Calculated properties

| Compound | Symmetry | System | expt. | Theory | Remark | Result |
|---|---|---|---|---|---|---|
| AgGdGe | P6̄2m, #189 | biaxially strained by +1.6% in the (0001) plane | unstrained AgGdGe (hexagonal ZrNiAl-type, P-62m): a = 7.17, c = 4.241 Å (single crystal, 300 K, powder XRD) | DFT-PBEsol | - | lattice constant a 7.197 Å; lattice constant c 4.150 Å; density 9.039 g/cm³; mean distance to the nearest neighbour 2.824 Å; shortest distance from Ag to its first shell of neighbours 2.743 Å; longest distance from Ag to its first shell of neighbours 3.329 Å |
| K₂Sb₄S₇ | C2/c, #15 | - | a = 10.13, b = 7.95, c = 17.63 Å (crystal structure determination, on the paper's own axes) | DFT-r2SCAN | - | lattice constant a 10.21 Å; lattice constant b 8.063 Å; lattice constant c 17.73 Å; density 3.605 g/cm³; mean distance to the nearest neighbour 2.565 Å; β of the conventional cell 94.70 ° |
| NiPtIr₂Si₄ | Pm, #6 | biaxially strained by -1.6% in the (100) plane | - | DFT-PBE | - | lattice constant a 5.439 Å; lattice constant b 3.463 Å; lattice constant c 5.952 Å; density 11.12 g/cm³; mean distance to the nearest neighbour 2.381 Å; shortest distance from Ir to its first shell of neighbours 2.371 Å |
| L12 Ni3Fe | Pm-3m | - | a = 3.54 Å (L1_2) | DFT (LDA) | - | lattice constant a 3.449 Å; density 9.388 g/cm³; mean distance to the nearest neighbour 2.439 Å |
| Ni₃Pd₃FeMn | Pmmm, #47 | at p = 4.5 GPa | - | DFT-PBEsol | - | lattice constant a 3.632 Å; lattice constant b 3.668 Å; lattice constant c 7.367 Å; density 10.26 g/cm³; mean distance to the nearest neighbour 2.528 Å; shortest distance from Pd to its first shell of neighbours 2.521 Å |
| InNi₂Sb | Immm, #71 | at p = 8 GPa | - | DFT-PBE | - | lattice constant a 4.437 Å; lattice constant b 4.437 Å; lattice constant c 6.275 Å; density 9.517 g/cm³; mean distance to the nearest neighbour 2.717 Å; shortest distance from Ni to its first shell of neighbours 2.717 Å |
| TaTi | Cmmm, #65 | biaxially strained by -0.5% in the (010) plane | - | DFT-PBE | - | lattice constant a 3.269 Å; lattice constant b 4.666 Å; lattice constant c 4.613 Å; density 10.80 g/cm³; mean distance to the nearest neighbour 2.827 Å; shortest distance from Ti to its first shell of neighbours 2.827 Å |
| CuGd₂S₄ | I4/mmm, #139 | - | - | DFT-PBEsol | - | lattice constant a 4.334 Å; lattice constant c 14.65 Å; density 6.109 g/cm³; mean distance to the nearest neighbour 2.460 Å |
| monoclinic aluminum orthoniobate | - | - | a = 12.156, b = 3.735, c = 6.489 Å (X-ray powder diffraction, on the paper's own axes) | DFT-PBE | - | lattice constant a 12.25 Å; lattice constant b 3.793 Å; lattice constant c 6.537 Å; density 4.222 g/cm³; mean distance to the nearest neighbour 1.874 Å; β of the conventional cell 107.8 ° |
| VNa₂F₆ | P4₂/mnm, #136 | - | - | PBE+U | - | lattice constant a 5.044 Å; lattice constant c 10.06 Å |
| CaHfPd4P4 | C2/m | +2% uniaxial strain along [010] | - | DFT-PBE | - | lattice constant a 10.76 Å; lattice constant b 4.091 Å; lattice constant c 8.240 Å; density 7.537 g/cm³; mean distance to the nearest neighbour 2.425 Å; shortest distance from Pd to its first shell of neighbours 2.343 Å |
| ordered Sn₀.₂₅Ge₀.₇₅ | P3̄m1, #164 | biaxially strained by +1.6% in the (0001) plane | - | DFT-PBEsol | - | lattice constant a 4.228 Å; lattice constant c 13.60 Å; density 5.307 g/cm³; mean distance to the nearest neighbour 2.512 Å; shortest distance from Ge to its first shell of neighbours 2.463 Å; longest distance from Ge to its first shell of neighbours 2.615 Å |
| TiSnPb₂S₆ | Amm2, #38 | - | - | DFT-PBEsol | - | lattice constant a 8.117 Å; lattice constant b 7.290 Å; lattice constant c 9.199 Å; density 4.719 g/cm³; mean distance to the nearest neighbour 2.412 Å; shortest distance from Ti to its first shell of neighbours 2.215 Å |
| B2 lithium auride | - | biaxially strained by +1% in the (111) plane | - | DFT-r2SCAN | doubtful | lattice constant a 3.094 Å; mean distance to the nearest neighbour 2.651 Å; shortest distance from Li to its first shell of neighbours 2.651 Å; longest distance from Li to its first shell of neighbours 2.689 Å |
| AlFeLa₂O₆ | R3̄, #148 | - | - | DFT-PBEsol | - | lattice constant a 5.363 Å; lattice constant c 13.00 Å; density 7.027 g/cm³; mean distance to the nearest neighbour 2.007 Å; shortest distance from La to its first shell of neighbours 2.468 Å; longest distance from La to its first shell of neighbours 2.896 Å |
| Ni4ZnO5 | C2/m | - | - | PBE+U | - | lattice constant a 9.944 Å; lattice constant b 2.996 Å; lattice constant c 7.343 Å; β of the conventional cell 119.5 ° |